DFT results

At the WC level, Na₂PtS₂ in #71 shows a volume of 20.0 Å³/atom.

According to WC, cooperite (PtS) (-1.5% uniaxial deformation along [100]) has a volume of 18.3 Å³/atom. In the lab, unstrained PtS (P42/mmc) shows a volume of 18.36 Å³/atom (diffraction).

According to r2SCAN, Sn₃Bi₂Se₆ in #162 has a volume of 29.7 Å³/atom.

According to LDA+U, LaLuV₂O₈ in #119 has a volume of 13.4 Å³/atom.